Compound; Space group; System; expt.; Method; Remark; Result
Rb3NaAg2Bi2; Pm; -; -; DFT (PBEsol); -; average volume per atom 35.6 Å^3/atom
CoPt2Cu2Al; Fmm2; at 3 GPa; -; EAM (force field); doubtful: it relaxed to a cell whose proportions differ from the given one's by over 8%; average volume per atom 13.1 Å^3/atom
TiZnBi; I4/mmm; -; -; PBEsol+DMFT; -; "highest long-lived on-site d-electron moment in the paramagnetic (PM) phase 0.350 Bohr magnetons; maximum short-time (τ = 0) d-shell moment 1.703 Bohr magnetons; quasiparticle mass renormalisation 1.323"
USb; Fm-3m; -; volume 29.66 Å³/atom (diffraction); HISS; -; average volume per atom 33.4 Å^3/atom
Ga4Al3P2As5; Imm2; at 2 GPa; -; DFT (r2SCAN); -; computed direct gap Eg,dir 1.655 eV
KCdCrBr6; P312; -; -; PBEsol+SOC; -; "largest local spin magnetic moment μ_spin 2.910 Bohr magnetons; largest orbital moment magnitude on any atom 0.019 Bohr magnetons"
CaAgBi2; P4/nmm; -; -; DFT (r2SCAN); -; formation energy from the elements -0.43 eV atom⁻¹
SrAu2Sn2; P4/nmm; on the lattice of SrAu2Zn2; -; hybrid DFT (HSE06); doubtful; average DOS within approximately ±0.2 eV of the Fermi level 0.338 states/eV per atom